DFT results

| Formula | Symmetry | Case | experimental value | Functional | Remark | Result |
|---|---|---|---|---|---|---|
| Nb2CSi | Imm2 | - | - | PBEsol | doubtful: the cells may differ in a second way, such as a distortion that only some of them made, so their differences needn't come from the stated change | electron-phonon coupling strength λ 0.495; electronic mean free path at T = 300 K 3.136 nm |
| La4In2O | I4/mmm | - | - | SevenNet-0 (machine-learned potential) | - | B0 53 GPa |
| HfZr2 | P6/mmm | -0.5% biaxial strain in the (0001) plane | - | HSE03 | - | minimum optical phonon frequency ω_min at the Γ point (imaginary modes negative) 109.7 cm-1 |
| chalcopyrite CdGeAs2 | I-42d | - | thermal conductivity 4 W/(m K) (chalcopyrite), thermal conductivity 4.18 W/(m K) (single crystal, in the basal plane), thermal conductivity 0.042 W/(cm K) (chalcopyrite, single crystal) | PET-OMAD-S (machine-learned potential) | - | mean phonon thermal conductivity κph at a temperature of 300 K 6.081 W/(m·K); basal-plane (⊥ c) lattice thermal conductivity at T = 300 K 6.279 W/(m·K); κL along the c axis at 300 K 5.686 W/(m·K); isotropic average of the lattice thermal conductivity tensor at 300 K in the absence of isotopic disorder 6.152 W/(m·K) |
| Hg2Zn4TeSSe4 | C2 | - | - | PET-OMat-S+D3(BJ) (machine-learned potential) | - | heat of formation -0.5 eV atom⁻¹ |
| ScIn3AlN5 | R3m | +3% uniaxial strain along [1-100], other dimensions held | - | BLYP | - | calculated lowest direct bandgap 0.617 eV |
| MgZn5S3Se3 | P3m1 | - | - | r2SCAN | without LO-TO splitting | maximum zone-center phonon frequency (no LO-TO splitting) 365 cm-1 |
| KBiO2 | C2/c | +3% biaxial strain in the (010) plane, other dimensions held | - | r2SCAN | - | strain energy 11.65 meV atom⁻¹; average in-plane stress (σxx + σyy)/2 (tensile > 0) 3.029 GPa |
| In2AlP2As | I-4m2 | - | - | PET-OMat-S (machine-learned potential) | - | heat of formation -0.3 eV atom⁻¹ |
| Ag5Pd | P-62m | - | - | PET-OMAD-S (machine-learned potential) | - | average volume per atom 16 A^3/atom |
| LiTa2NbO8 | Cm | - | - | r2SCAN+D3(BJ)-ATM | - | calculated band gap Eg 2.8 eV |
| Sc4Au3Al | R-3m | at 3 GPa | - | PBEsol | - | D(E) averaged from about 0.2 eV below to about 0.2 eV above EF 0.721 states/eV per atom |
| NiAs-type NbS | P63/mmc | - | - | HSE06 | - | D(E) averaged from about 0.4 eV below to about 0.4 eV above EF 0.499 states/eV per atom |
| ZnTiF6 | Fm-3m | -1.5% biaxial strain in the (001) plane | - | HSE06 | - | calculated band gap Eg 6.6 eV |
| V2Co3Al | P4/mmm | - | - | PBEsol | - | minimum optical phonon frequency ω_min at the Γ point (imaginary modes negative) 137.9 cm-1 |
| Sr2GaNbO6 | I4/m | - | a = 5.575 Å (X-ray powder diffraction) | HSE06 | - | lattice parameter a 5.553 Å; cell parameter along the c axis 7.911 Å; ρ_calc 5.907 g cm⁻³; average nearest-neighbor distance 2.105 Å |